r²SCAN run on orthorhombic ScTi₂Al₃ intermetallic in Imma finished: largest spin magnetic moment in an atom-centered sphere = 0.96 μ_B
r²SCAN run on monoclinic NaAc₂OsO₆ (sodium actinium osmium oxide) in P2₁/c finished: largest spin magnetic moment in an atom-centered sphere = 1.37 μ_B, energy by which the best altermagnetic configuration is favored over the best non-altermagnetic one = -0.8 meV per magnetic atom
r²SCAN run on rhombohedral Ca₃Ni₂Pt₇ intermetallic in R-3m finished: largest spin magnetic moment in an atom-centered sphere = 0.59 μ_B
r2SCAN+U run on triclinic Sr₂MnMoO₆ (strontium manganese molybdenum oxide) in P1 finished: largest spin magnetic moment in an atom-centered sphere = 3.32 μ_B, energy by which the best altermagnetic configuration is favored over the best non-altermagnetic one = -2.1 meV per magnetic atom [experimental value: Sr2MnMoO6 (P21/c): ordered moment = 4.17 μB (for Mn, 1.8 K, neutron powder diffraction)]
r2SCAN+U run on monoclinic Ca₂Fe₉O₁₃ (calcium iron oxide) in C2/m finished: largest spin magnetic moment in an atom-centered sphere = 3.95 μ_B
r²SCAN run on V2Co2Ni5 in P-1 finished: largest spin magnetic moment in an atom-centered sphere = 1.67 μ_B
r²SCAN run on rhombohedral La₆CoZnIn₂ intermetallic in R-3 finished: largest spin magnetic moment in an atom-centered sphere = 1.60 μ_B
r²SCAN run on monoclinic Ag₃Cl₂F₆In in C2/m finished: largest spin magnetic moment in an atom-centered sphere = 0.34 μ_B, energy by which the best altermagnetic configuration is favored over the best non-altermagnetic one = -22 meV per magnetic atom
r2SCAN+U run on trigonal SrCrReO₆ (strontium chromium rhenium oxide) in P312 finished: largest spin magnetic moment in an atom-centered sphere = 2.37 μ_B
r2SCAN+U run on tetragonal BiCrWO₆ (bismuth chromium tungsten oxide) in P4₂nm finished: largest spin magnetic moment in an atom-centered sphere = 2.43 μ_B, energy by which the best altermagnetic configuration is favored over the best non-altermagnetic one = -5.6 meV per magnetic atom
r²SCAN run on CePtGe2 in Immm finished: largest spin magnetic moment in an atom-centered sphere = 1.02 μ_B
r2SCAN+U run on triclinic BaTi₈O₁₆ (barium titanium oxide) in P-1 finished: largest spin magnetic moment in an atom-centered sphere = 0.56 μ_B